Formula	Space group	experiment	Theory	Result
Hf2CuGe4	Cmcm, no. 63	-	r²SCAN	ΔEf -0.5 eV atom⁻¹
tetragonal lanthanum fluoroselenide	-	band gap 2.3 eV (powder, diffuse reflectance)	HSE	calculated bandgap energy 2.0 eV
Na4WO5	P-1, no. 2	-	r²SCAN	mean atomic volume 12 A^3/atom
BaIn2Te4	Cccm, no. 66	-	HSE	calculated bandgap energy 1.7 eV